DFT results

Pb5S2I6 [C2/m, no. 12], isolated sheet, 1-layer-thick film | vdW-DF-cx | ionization energy: 5.96 eV
In2Ga3As2Sb3 [Imm2], (100) surface, 4.3 Å film | rev-vdW-DF2 | ionization energy: 4.66 eV
ThAsS [P4/nmm, no. 129], (100) slab, 7.9 Å thin film | HSE | ionization energy: 4.65 eV
ZrSe2 [P-6m2, no. 187], isolated sheet, 3-layer-thick film | HSE06+D3 (remark: doubtful) | ionization energy: 6.03 eV; vs experiment: ZrSe2 (P-3m1): ionisation energy 6.12 eV (single crystal, (001) face, photoemission)
NbAlO4 [C2/c, no. 15], (010) slab, 10.1 Å thin film | LAK | ionization energy: 7.31 eV
Bi2ZnO4 [C2/m, no. 12], (010) slab, 3.4 Å thin film | r2SCAN+rVV10 | ionization energy: 5.76 eV
PtCa2O4 [Pbam, no. 55], (100) slab, 14.3 Å thin film | r2SCAN+rVV10 | ionization energy: 4.42 eV
KGdPdO3 [C2/m], (100) surface, 12.5 Å film | r²SCAN | ionization energy: 3.37 eV
CdAg2GeSe3Te [Cm, no. 8], (010) slab, 4.2 Å thin film | HSE | ionization energy: 6.17 eV
scheelite NbYO4, (001) slab, 10.9 Å thin film | HSE | ionization energy: 8.33 eV
Bi2RbCsS4 [C2, no. 5], (100) slab, 19.6 Å thin film | DFT-LDA | ionization energy: 4.99 eV
InGa5Se2S4 [Cm], sheet, 1 layer | LAK (remark: doubtful) | ionization energy: 6.49 eV